Computed values

C3 Ge2 Si5 [I-4m2, No. 119], (001)-plane biaxial strain: +1.6%; DFT (PBEsol) (remark: without LO-TO splitting); ω_max(Γ) 698 1/cm
Al1 Cu2 S4 Sc1 [I-42m, No. 121]; PET-OMat-S (machine-learned potential) (remark: without LO-TO splitting); ω_max(Γ) 412 1/cm
Na2 P1 Se4 Tl1 [I-42m, No. 121]; hybrid DFT (HSE06) (remark: without LO-TO splitting); ω_max(Γ) 434 1/cm
C1 Sc2 Si1 Ti1 [P4/mmm, No. 123], fixed Sc2TiGaC cell; hybrid DFT (HSE06) (remark: without LO-TO splitting); ω_max(Γ) 618 1/cm
Ba1 La1 Zn4 [P6/mmm, No. 191]; PET-OMat-S (machine-learned potential) (remark: without LO-TO splitting); ω_max(Γ) 137 1/cm
rock-salt InAs [Fm-3m], -4.5% uniaxial strain along [110]; DFT (r2SCAN) (remark: without LO-TO splitting); ω_max(Γ) 130 1/cm; vs observed: unstrained InAs (F-43m): highest zone-centre phonon 215 cm⁻¹ (polycrystal, far-infrared reflectivity)
ordered Cd0.5Hg0.25Zn0.25S [P-4m2, No. 115]; DFT-LDA (remark: without LO-TO splitting); ω_max(Γ) 308 1/cm
MoP [P-6m2], +3.6% shear strain between [11-20] and [0001]; optB88-vdW (remark: without LO-TO splitting); ω_max(Γ) 417 1/cm; vs observed: unstrained MoP (P-6m2): highest zone-centre phonon 409 cm⁻¹ (single crystal, Raman at room temperature)
O1 Ta1 [R-3m, No. 166]; hybrid DFT (HSE06) (remark: without LO-TO splitting); ω_max(Γ) 361 1/cm
GeNb3C3Sn [Pmm2], +0.5% biaxial strain in the (001) plane; rVV10 (remark: without LO-TO splitting); ω_max(Γ) 623 1/cm
Ge1 O4 Rh1 [Cmmm, No. 65], uniaxial [010] strain of +2%; hybrid DFT (HSE06) (remark: without LO-TO splitting); ω_max(Γ) 803 1/cm
Nb2VRh [P4/mmm]; DFT (PBEsol) (remark: without LO-TO splitting); ω_max(Γ) 272 1/cm
Al4 Bi3 Sb1 [P-43m, No. 215]; PET-OMAD-S (machine-learned potential) (remark: without LO-TO splitting); ω_max(Γ) 316 1/cm
ordered GaP0.8Sb0.2 [I-4m2, No. 119]; GFN1-xTB (tight binding) (remark: without LO-TO splitting); ω_max(Γ) 332 1/cm
Al1 Li1 Rh2 [Fm-3m, No. 225]; hybrid DFT (HSE06) (remark: without LO-TO splitting); ω_max(Γ) 465 1/cm
Ir4 Ni1 Si2 [R-3m, No. 166], (0001)-plane biaxial strain: +1.5%; PET-OMAD-S (machine-learned potential) (remark: without LO-TO splitting); ω_max(Γ) 364 1/cm